- cubic silver oxide (space group Pn-3m), -0.8% (110) biaxial strain: MACE-MPA-0+D3(BJ) (machine-learned potential) average volume per atom 18 A^3/atom [expt.: unstrained Ag2O (Pn-3m): volume 17.98 Å³/atom (diffraction)]
- AgAuTe (space group Fddd): PBEsol average volume per atom 25 A^3/atom
- ZrSnO4 (space group P-3m1), +1.5% (0001) biaxial strain: PBE+D3(BJ) average volume per atom 14 A^3/atom
- ordered Ni2Ge0.25Si0.75 (space group Imm2): MACE-MPA-0 (machine-learned potential) average volume per atom 11 A^3/atom
- pyrite-type CdS2, uniaxial strain ε = +3% along [111]: optB88-vdW average volume per atom 22 A^3/atom
- ε-Ag3Sn (space group Pmmn), -1.2% biaxial strain in the (001) plane: PBEsol average volume per atom 18 A^3/atom [expt.: unstrained Ag3Sn (Pmmn): volume 18.49 Å³/atom (diffraction)]
- tetradymite-type Sb2SeTe2, +1% (0001) biaxial strain: SevenNet-l3i5+D3(BJ) (machine-learned potential) average volume per atom 30 A^3/atom [expt.: unstrained Sb2SeTe2 (R-3m): volume 30.32 Å³/atom (302 K, diffraction)]
- Co3Ni2Si10 (space group Immm): GFN1-xTB (tight binding) average volume per atom 14 A^3/atom
- TiSiC2 (space group P3m1): PBE average volume per atom 12 A^3/atom
- TiMo5 (space group P2/m): EAM (force field) average volume per atom 16 A^3/atom
- LiNi3Cu3Sn (space group Amm2), -0.8% biaxial strain in the (100) plane: LDA average volume per atom 12 A^3/atom
- half-Heusler ErPtBi: MACE-MPA-0 (machine-learned potential) average volume per atom 25 A^3/atom
- ordered Al0.5Sc0.25In0.25N (space group P2/m): r2SCAN average volume per atom 10 A^3/atom
- NbMoN2 (space group P-6): PBEsol average volume per atom 11 A^3/atom
- Cd3Mn2Te5 (space group R-3m): PBEsol (remark: not the ground state) average volume per atom 25 A^3/atom
- LiAgF4 (space group P21/c), at 5 gigapascals: PET-MAD-S 1.6 (machine-learned potential) average volume per atom 11 A^3/atom
- Hf5C2N3 (space group R-3m): r2SCAN average volume per atom 12 A^3/atom
- ruthenium (space group Im-3m): GFN1-xTB (tight binding) average volume per atom 15 A^3/atom [expt.: Ru (P63/mmc): volume 13.57 Å³/atom (diffraction)]
- La4FeCuO8 (space group Cmmm): PET-OMat-S (machine-learned potential) average volume per atom 15 A^3/atom
- dicalcium germanide (space group Pnma), -1% (001) biaxial strain: r2SCAN average volume per atom 28 A^3/atom [expt.: unstrained Ca2Ge (P63mc): volume 31.39 Å³/atom (diffraction)]
- Be2Ta (space group Fd-3m), at 3 GPa: PET-OMAD-S (machine-learned potential) average volume per atom 11 A^3/atom
- D022 titanium trialuminide, at 3 gigapascals: PBEsol average volume per atom 15 A^3/atom
- CdInGaSe4 (space group I-4): PET-OMat-S (machine-learned potential) average volume per atom 28 A^3/atom
- WMo2C3 (space group P-6m2): PET-OMAD-S (machine-learned potential) average volume per atom 10 A^3/atom